Computed values

| crystal | space group | system | method | result | experimental value |
|---|---|---|---|---|---|
| rock-salt ZrN | Fm-3m | (001) surface, 9.1 Å film | BLYP | workfunction 1.88 eV | ZrN (Fm-3m): work function 3.9 eV |
| zinc-blende InSb | F-43m, No. 216 | - | PET-OMat-S (machine-learned potential) | formation energy from the elements -0.11 eV/atom | formation enthalpy -30.5 kJ/mol (zincblende, 300 K) |
| ordered GaAs0.2Sb0.8 | I-4, No. 82 | - | GGA-PBEsol | average volume per atom 27.3 Å³/atom | - |
| indium gallium aluminum phosphide (InGa2Al3P6) | P31m, No. 157 | neutral In antisite on the Al site, 36-atom cell, from the pure elements | SevenNet-l3i5 (machine-learned potential) | formation energy E_f 0.91 eV | - |
| Ti4AlC2Sb | P-6m2, No. 187 | Sn substitutional on Al, 1 in 4 | GGA-PBE | mean density of states in a window of roughly ±0.4 eV centred on E_F 0.501 states/eV per atom | - |
| ordered Hf0.25Ti0.25Zr0.5O2 | C222, No. 21 | - | MACE-MPA-0 (machine-learned potential) | formation energy from the elements -3.47 eV/atom | - |
| cadmium chloride (CdCl2) | R-3m, No. 166 | sheet, 4 layers | DFT-LDA | computed minimum direct band gap 3.296 eV | bulk CdCl2 (R-3m): band gap 6.4 eV (single crystal, near-normal-incidence reflectance) |
| CdHgS2 | P3m1 | As substituting for S (next to 1 Cd and 3 Hg), 1 in 18 | PET-OMAD-S (machine-learned potential) | substitution energy 1.40 eV | - |